DFT results

Calculations on the triclinic Mn4Al11 (02-1) surface with r²SCAN yield an E_surf of 1.54 J/m^2. Calculations on Na2CuCoSe2 [Pmma] (double counting: fixed, bands: r2scan, kelvin: 600) with r2SCAN+DMFT at 600 K with a fixed double counting, paramagnetic yield a band gap of the paramagnetic state from DMFT of 1.2 eV, a largest long-lived local moment of the paramagnet along a single axis from dynamical mean-field theory of 1.88 Bohr magnetons and a largest instantaneous local magnetic moment along one axis from DMFT of 1.94 Bohr magnetons. With r²SCAN, we obtain for BeSiN2 [Pmc21] an average volume per atom of 8.3 Å^3/atom. Experiment gives BeSiN2 (Pna21) a volume of 8.36 Å³/atom (diffraction). Calculations on Li3Mn2Ga2Te7 [C2] with r²SCAN yield a density of 4.54 g cm⁻³, a decomposition energy (negative if stable) of 52 meV/atom, an E_coh per atom of 3.01 eV atom⁻¹ and a DOS at EF of 0.29 per eV per atom. Calculations on Ta2VO6 [P42/mnm] with HSE06 yield a computed bandgap energy of 1.62 eV. With r²SCAN, we obtain for La3Sc2AlO9 [C2/c] an E_f of -3.75 eV atom⁻¹. Calculations on the Ni2Pd13 (2-10) surface [P-1] with r²SCAN yield an E_surf of 1.54 J/m^2. With r2SCAN with independent particles and G0W0's gap, at long wavelengths, we obtain for Cs2AuI [Fm-3m] (gap: G0W0, wavelength: 589, thickness: 500) an index of refraction n(λ → ∞) at the independent-particle level of 1.89 and a static birefringence Δn (IPA) of 0.000. With r²SCAN, we obtain for CdBeO2 [Pca21] a net spin moment of 0.00 μ_B/atom. With AFQMC on cohesion (against r2SCAN), we obtain for BaCaZr2O6 [Imm2] a cohesive energy correction ΔE_coh from AFQMC of 0.04 eV atom⁻¹. With r²SCAN, we obtain for Ti2Mn2GaC3 [P63/mmc] a bulk modulus K of 200 GPa. With r²SCAN, we obtain for GeNb2O5 [P-1] an average volume per atom of 15.1 Å^3/atom. Calculations on Be4SiN4 [P-43m] with r²SCAN yield a density of 3.06 g cm⁻³, a decomposition energy (negative if stable) of 129 meV/atom and an E_coh per atom of 5.51 eV atom⁻¹. With r2SCAN+U+rVV10, we obtain for Cr7SbO12 [R-3] an E_f of -2.26 eV atom⁻¹. Calculations on AuCrO2 [R-3m] with r2SCAN+U+rVV10 yield a net spin moment of 0.00 μ_B/atom. Calculations on MgPtGa [P63/mmc] with r²SCAN yield a computed bandgap energy of 0.00 eV. With r²SCAN, we obtain for Mn3Co [P42/mnm] a site magnetic moment (max.) of 3.51 Bohr magnetons, a magnetization of 0.00 T, an absolute spin polarisation at the Fermi level of 0.00 % and an energy of the lowest non-ferromagnetic order relative to the ferromagnetic state of -197 meV per magnetic atom. Calculations on the Co3Ga (101) surface [P4/mmm] with r²SCAN yield an E_surf of 2.11 J/m^2. With r2SCAN+rVV10, we obtain for BaY2S4 [P-4m2] a bulk modulus K of 77 GPa. Calculations on SbTe3 [C2] with r2SCAN+rVV10 yield a density of 6.46 g cm⁻³, a decomposition energy (negative if stable) of 31 meV/atom and an E_coh per atom of 2.63 eV atom⁻¹. With r²SCAN, we obtain for the Ta2WSi (100) surface [P42/nbc] an E_surf of 2.98 J/m^2. Calculations on the KTlHg2Te4 (111) surface [I-42m] with r2SCAN+rVV10 (remark: perhaps lowered by a distortion) yield an E_surf of 0.18 J/m^2. Calculations on Pd2SnBi2 [Cmc21] with r2SCAN+rVV10 yield an E_f of -0.32 eV atom⁻¹. Calculations on tetragonal MnCuAs with r2SCAN+rVV10 yield a bulk modulus K of 88 GPa.